formula; symmetry; system; theory; remark; result; experiment
chalcopyrite BeGeN2; -; -; PBEsol; -; calculated smallest direct gap 3.166 eV; BeGeN2 (Pmc21): band gap = 4.9 eV (powder, diffuse reflectance)
MgAg2GeS4; P-42m; -; r2SCAN; -; calculated smallest direct gap 1.026 eV; -
cubic V4Co4SiGe3; P-43m, #215; at a pressure of 4 GPa; GW (G0W0@PBEsol); -; calculated smallest direct gap 1.353 eV; -
CdBe4S2Se3; Imm2; +3% uniaxial strain along [010], other dimensions held; CAM-B3LYP; -; calculated smallest direct gap 5.997 eV; -
monoclinic In4SSeTe4; Pm, #6; in the unit cell of Sb4SSeTe4; HSE06+D3(BJ); -; calculated smallest direct gap 0.582 eV; -
CsIn3Br4; Cmmm; -; HSE06; -; calculated smallest direct gap 2.492 eV; -
CdZnSi2SbP3; P1; at 6 GPa; HSE06; -; calculated smallest direct gap 1.499 eV; -
monoclinic InAl3As2SbP; Pm, #6; -; HSE06; -; "calculated smallest direct gap 1.242 eV; hole mass (harmonic mean over directions) 0.215 m_e"; -
orthorhombic LaSe2; Immm, #71; +2.25% biaxial strain parallel to (010), zero out-of-plane strain; PBEsol; -; calculated smallest direct gap 1.218 eV; -
monoclinic KAgO2; C2/c, #15; -; AM05; -; calculated smallest direct gap 1.503 eV; -
cubic AgBC4N4; P-43m, #215; -3% strain along the [001] axis, no transverse cell relaxation; HSE06; -; calculated smallest direct gap 5.979 eV; -
orthorhombic AgHS; Aem2, #39; +1.5% biaxial strain parallel to (100), zero out-of-plane strain; r2SCAN+D3(BJ); doubtful: it relaxed to a cell whose proportions differ from the given one's by over 8%; calculated smallest direct gap 2.611 eV; -